Calculated properties

With PBEsol, we obtain for Mg2ZnO3 [P-3m1] (-0.5% biaxial strain in the (11-20) plane) a static dielectric constant of 13.5.
In the lab, P3N5 (amorphous) shows a static permittivity of 4.4 (film, 298 K, plasma-deposited, independent of frequency). Calculations on gamma-phosphorus(V) nitride with PBEsol yield a static dielectric constant of 10.3.
As measured, unstrained NaNO3 (R-3c) has a static permittivity of 6.85 (at 166 kHz). Calculations on nitrate of soda [R32] (sheared by +6.75% between the [1-100] and [0001] axes) with PBE yield a static dielectric constant of 7.0.
When ZnS (phase not stated) is measured, the static permittivity is 8.4 (low frequency). Calculations on 15R-zinc monosulfide with PBE yield a static dielectric constant of 9.3.
With r2SCAN, we obtain for cubic KSF [Fm-3m] (+3% biaxial (001) strain at constant perpendicular cell length) a static dielectric constant of 6.0.
In the lab, Si3N4 (phase not stated) at ambient pressure shows a static permittivity of 7.4. Calculations on willemite-II trisilicon tetranitride [I-43d] (external pressure of 15 GPa) with PBE yield a static dielectric constant of 9.4.
With PBEsol, we obtain for hexagonal InGaO3 [P6_3/mmc] a static dielectric constant of 12.6.
Measurements on ThO2 (Fm-3m) find a static permittivity of 18.9 (low-frequency dielectric measurement). With PBEsol, we obtain for fluorite thorium(IV) oxide a static dielectric constant of 19.8.
With PBE, we obtain for aluminum orthotantalate [Cmmm] a static dielectric constant of 50.7.
With PBEsol, we obtain for MgCdZnS3 [P3m1] a static dielectric constant of 8.6.
Calculations on GeSi9 [I-4] with PBEsol (remark: doubtful) yield a static dielectric constant of 13.7.
Calculations on alpha-rubidium tetrafluoroaluminate [P4/mbm] with PBE yield a static dielectric constant of 7.3.
With PBE+D3(BJ), we obtain for SbI3Cl8 [P-1] ([100] axis strained uniaxially by +0.5%) (remark: doubtful) a static dielectric constant of 7.3.
When unstrained TiO2 (anatase, I41/amd) is measured, the static permittivity is 31. With PBEsol, we obtain for anatase (titanium(IV) oxide) ((001) biaxial strain, ε = -1%) a static dielectric constant of 41.4.
Calculations on Ge3SiO8 [Cmmm] with PBEsol yield a static dielectric constant of 13.2.
Experiment gives unstrained SiC (phase not stated) a static permittivity of 9.66 (single crystal, 300 K). Calculations on carborundum [P3m1] ([0001] axis strained uniaxially by +3%) with PBEsol yield a static dielectric constant of 10.7.
With PBE, we obtain for InGaAlN3 [P3m1] (remark: doubtful) a static dielectric constant of 12.1.
Experimentally, unstrained PbF2 (phase not stated) has a static permittivity of 26.3 (298 K). Calculations on α-plumbous fluoride [Pnma] (+1% biaxial (010) strain at constant perpendicular cell length) with PBEsol yield a static dielectric constant of 38.0.
With PBE, we obtain for LaScSb2O6 [R3m] a static dielectric constant of 10.8.
Measurements on CaCl2 (Pnnm) find a static permittivity of 10.5 (deformed rutile). With PW91, we obtain for hydrophilite (calcium dichloride) a static dielectric constant of 7.2.
When unstrained ZnTe (F-43m) is measured, the static permittivity is 10.1 (300 K). With PBE, we obtain for zinc-blende ZnTe ((001) biaxial strain, ε = -0.75%) (remark: doubtful) a static dielectric constant of 12.0.
Calculations on Al2PAs [R3m] with LDA yield a static dielectric constant of 10.9.
In experiments on AlP (F-43m), the static permittivity is 9.8 (300 K). With PBE+D3, we obtain for zinc-blende AlP [F-43m] a static dielectric constant of 10.2.
Calculations on germanium carbide [P3m1] with PBEsol yield a static dielectric constant of 11.1.